DFT results

Formula  Symmetry  expt.  Method  Cell volume per atom [A^3/atom]
BaBiBS4  P21/m  BaBiBS4 (C2/m): volume 24.76 Å³/atom (293 K, diffraction)  r²SCAN+rVV10  23
CsVF4  P4/mmm, No. 123  -  r²SCAN+U  17
Cu5AuSi  R-3m, No. 166  -  DFT (r2SCAN)  13
BaCr2O4  Fd-3m, No. 227  BaCr2O4 (Pmmn): volume 13.37 Å³/atom (diffraction)  DFT-PBE  14
Ra3AsBr3  Pm-3m  -  r²SCAN+rVV10  44
Na2Bi2V3F17  P-1, No. 2  -  r²SCAN+rVV10  14
Na5BiS4  Immm, No. 71  -  r²SCAN+rVV10  24
SiO2 (silica)  R-3, No. 148  SiO2 (P3221): volume 12.58 Å³/atom (298 K, diffraction)  DFT (r2SCAN)  18
sulvanite-type copper tantalum telluride  -  -  DFT-PBE  27
YbVO4 (ytterbium orthovanadate)  I41/amd, No. 141  volume 12.87 Å³/atom (diffraction)  DFT (r2SCAN)  13
YScPd  Pnma  -  DFT-PBEsol  22
Mn2FeCl6  P42/mnm, No. 136  -  r²SCAN+U+rVV10  22
Cs3NaSe  Pm-3m, No. 221  -  DFT-PBE  71
paraguanajuatite (bismuth selenide)  -  volume 28.38 Å³/atom (diffraction)  HSE06+D3  28
MnCoGe  Ima2, No. 46  -  DFT (r2SCAN)  13
Ti2Mn3Fe  P63/mmc, No. 194  -  DFT (r2SCAN)  13
LiTlCl4  C2/m, No. 12  -  r²SCAN+rVV10  24
LiNiI3  R3c  -  DFT (r2SCAN)  28
Cu3Sb4O6F6  I23, No. 197  -  DFT-PBE  15
Zn3Al2Te6  C2, No. 5  -  HSEsol  29
Ag2BaSiSe4  I-42m  -  r²SCAN+rVV10  26
cubic perovskite CsHgF3  Pm-3m, No. 221  volume 19.09 Å³/atom (diffraction)  DFT-PBE  20
NbIrGe  Pnma, No. 62  volume 15.52 Å³/atom (diffraction)  DFT-PBE  16
CuIn2TiO6  Pmma  -  r²SCAN+U  12